{"compound": "GaLiZn2", "space_group": "No. 59", "method": "DFT (r2SCAN)", "incompressibility [GPa]": 60}
{"compound": "Ca26MgF54", "space_group": "Fm-3m", "method": "DFT (r2SCAN)", "average volume per atom [Å³ per atom]": 13}
{"compound": "HfTi3", "space_group": "P6/mmm", "system": "no spin", "method": "r2SCAN+rVV10", "mass per unit volume [g/cm³]": 7.32, "cohesion energy [eV/atom]": 5.35, "DOS at E_F [per eV per atom]": 0.761}
{"compound": "AsSSc", "space_group": "No. 62", "method": "DFT (r2SCAN)", "total magnetic moment per atom [μB/atom]": 0.0}
{"compound": "orthorhombic magnesium tin nitride", "method": "DFT (r2SCAN)", "incompressibility [GPa]": 133}
{"compound": "AgMgInSe3", "space_group": "C2221", "method": "r2SCAN+rVV10", "mass per unit volume [g/cm³]": 4.96, "energy above the convex hull of competing phases [meV atom⁻¹]": 13, "cohesion energy [eV/atom]": 3.43}
{"compound": "Th3As4", "space_group": "I-43d", "method": "r2SCAN+rVV10", "calculated bandgap energy [eV]": 0.5, "expt.": "band gap 0.39 eV (experimental value quoted from Schoenes et al.)"}
{"compound": "Ga6Nd", "space_group": "No. 125", "method": "r2SCAN+rVV10", "particle elongation (Gibbs–Wulff construction)": 1.25, "ECS flatness": 1, "Wulff area ratio A_{hkl}/A_total for the dominant form [%]": 48, "area-weighted mean surface energy from the Wulff construction [J m-2]": 1.02, "E_form (5 nm NP) [eV/atom]": -0.242, "Wulff crystal sphericity": 0.95}
{"compound": "C3Nb4Si MAX phase", "method": "DFT (r2SCAN)", "calculated bandgap energy [eV]": 0.0}
{"compound": "Mo2SeS3", "space_group": "P3m1", "system": "(11-20) surface", "method": "the study of adsorption in HSE06 (starting from r2SCAN+rVV10's structures)", "ΔE_ads(CO) at the HSE06 level [eV]": -1.70}
{"compound": "V4Ge2C", "space_group": "P-62m", "method": "DFT (r2SCAN)", "average volume per atom [Å³ per atom]": 13}
{"compound": "AuBi2Ni(01-11) surface", "space_group": "No. 164", "system": "NSP calculation", "method": "DFT (r2SCAN)", "WF [eV]": 4.4}
{"compound": "Rb3YF6", "space_group": "Fm-3m", "method": "r2SCAN+rVV10", "total magnetic moment per atom [μB/atom]": 0.0}
{"compound": "GaGe24Sc4V23", "space_group": "No. 5", "method": "DFT (r2SCAN)", "shear modulus [GPa]": 100, "Young's modulus (Y) [GPa]": 242}
{"compound": "Ba3MgTl", "space_group": "No. 63", "method": "r2SCAN+rVV10", "total magnetic moment per atom [μB/atom]": 0.0}
{"compound": "Al2B2Na2O7", "space_group": "No. 163", "method": "hybrid DFT (HSE06)", "calculated bandgap energy [eV]": 6.1}